DFT results

Measurements on AuLuGe (P63mc) find a resistivity of 90 μΩ cm (polycrystal, 300 K). We ran DFT (PBEsol) on AuLuGe (No. 186) (remark: doubtful) and found that its phonon resistivity ρph perpendicular to c at room temperature is 56.36 μΩ·cm, its phonon-limited electrical resistivity ρc at room temperature is 127.1 μΩ·cm, its λe-ph is 0.155 and its electron mean free path λ (300 K) is 18.30 nm.
When Al2GaN3 (No. 139) (+1% axial strain in the [100] direction) is calculated with revTPSS, the reciprocal of the direction-averaged inverse hole effective mass is 0.712 m₀, the strain-induced change in total energy is 1.197 meV/atom and the uniaxial tensile stress (negative in compression) is 4.643 GPa.